Computed values

Within PET-MAD-S 1.6 (machine-learned potential), 2H-SiC [P6$_{3}$mc, hexagonal] is found to have an atomic volume of 10 Å3/atom. In experiments on it, the volume is 10.34 Å³/atom (diffraction).

the Ni-Cu-Al compound Ni$_{2}$Cu$_{3}$Al$_{5}$ [P4/mmm, tetragonal] was studied in PBE, where its atomic volume equals 13 Å3/atom.

Within rigid-ion Morse (force field), Mg2ZnO3 [P-3m1] (-1.2% biaxial strain in the (0001) plane) is found to have an atomic volume of 9 Å3/atom.

HfOS [P2$_{1}$3, cubic] was studied in MACE-MPA-0+D3(BJ) (machine-learned potential), where its atomic volume equals 15 Å3/atom.

Within EAM (force field), the Fe-Pt-Ni-Ag compound Fe$_{3}$Pt$_{6}$Ni$_{2}$Ag [C2/m, monoclinic] (-1.2% (010) biaxial strain) is found to have an atomic volume of 13 Å3/atom.

Heusler MnFe$_{2}$Al [Fm$\bar{3}$m, cubic] was studied in PBEsol, where its atomic volume equals 11 Å3/atom.

VNbCN [P3m1, trigonal] (-3% (0001) biaxial strain) was studied in SCAN, where its atomic volume equals 9 Å3/atom.

Within PET-MAD-S 1.6+D3(BJ) (machine-learned potential), cubic BaCl2 [Fm-3m] is found to have an atomic volume of 32 Å3/atom. Experimentally, BaCl2 (Fm-3m) has a volume of 32.95 Å³/atom (diffraction).

Within PBEsol, SrHfNi2Sb2 [R3m] is found to have an atomic volume of 21 Å3/atom.

wurtzite GaN [P6$_{3}$mc, hexagonal] (-1% (0001) biaxial strain) was studied in PBE, where its atomic volume equals 12 Å3/atom. When unstrained GaN (P63mc) is measured, the volume is 11.52 Å³/atom (diffraction).

Within rev-vdW-DF2, ScAlO$_{3}$ (scandium aluminum oxide) [R3m, rhombohedral] (-2% axial strain in the [11$\bar{2}$0] direction) is found to have an atomic volume of 10 Å3/atom. Experiment gives unstrained ScAlO3 (Pnma) a volume of 9.30 Å³/atom (293 K, diffraction).

ordered Mn$_{3}$In$_{0.5}$Ga$_{0.5}$C [P4/mmm, tetragonal] was studied in PBE, where its atomic volume equals 12 Å3/atom.

Within PET-OMat-S (machine-learned potential), Mg$_{2}$WB$_{6}$ (magnesium tungsten boride) [P6/mmm, hexagonal] (-1% (0001) biaxial strain) is found to have an atomic volume of 9 Å3/atom.

NbSnS$_{2}$Se$_{2}$ [P2/m, monoclinic] was studied in PBE+D3(BJ), where its atomic volume equals 23 Å3/atom.

Within PBE, MgSnSeTe [P4/mmm, tetragonal] (-1.5% axial strain in the [110] direction) is found to have an atomic volume of 27 Å3/atom.

Within PBEsol, ordered In$_{0.5}$Ga$_{1.5}$TlP$_{3}$ [P$\bar{4}$m2, tetragonal] is found to have an atomic volume of 23 Å3/atom.

ordered CoGe$_{0.25}$Si$_{0.75}$ [R3, rhombohedral] (at 4 gigapascals) was studied in LDA, where its atomic volume equals 11 Å3/atom.

TiGe (titanium germanide) [F$\bar{4}$3m, cubic] was studied in PW91, where its atomic volume equals 25 Å3/atom.

Within PBEsol, Zr$_{4}$Ti$_{3}$N$_{7}$ (zirconium titanium nitride) [C2/m, monoclinic] (+2% (001) biaxial strain) is found to have an atomic volume of 11 Å3/atom.

ordered Sn$_{0.1}$Si$_{0.4}$Ge$_{0.5}$ [R3m, rhombohedral] was studied in GFN1-xTB (tight binding), where its atomic volume equals 24 Å3/atom.

Within PBE, MgZn$_{3}$SnO$_{6}$ (magnesium zinc tin oxide) [R3m, rhombohedral] is found to have an atomic volume of 12 Å3/atom.

ScGaO$_{3}$ (scandium gallium oxide) [Pm$\bar{3}$m, cubic] was studied in SevenNet-0 (machine-learned potential), where its atomic volume equals 14 Å3/atom.

ZnNi3O4 [R-3m] (-1% biaxial strain in the (0001) plane) was studied in rigid-ion Morse (force field), where its atomic volume equals 9 Å3/atom.

Within PBE, HfTi$_{6}$N$_{7}$ (hafnium titanium nitride) [C2/m, monoclinic] (-2.4% axial strain in the [001] direction) is found to have an atomic volume of 10 Å3/atom.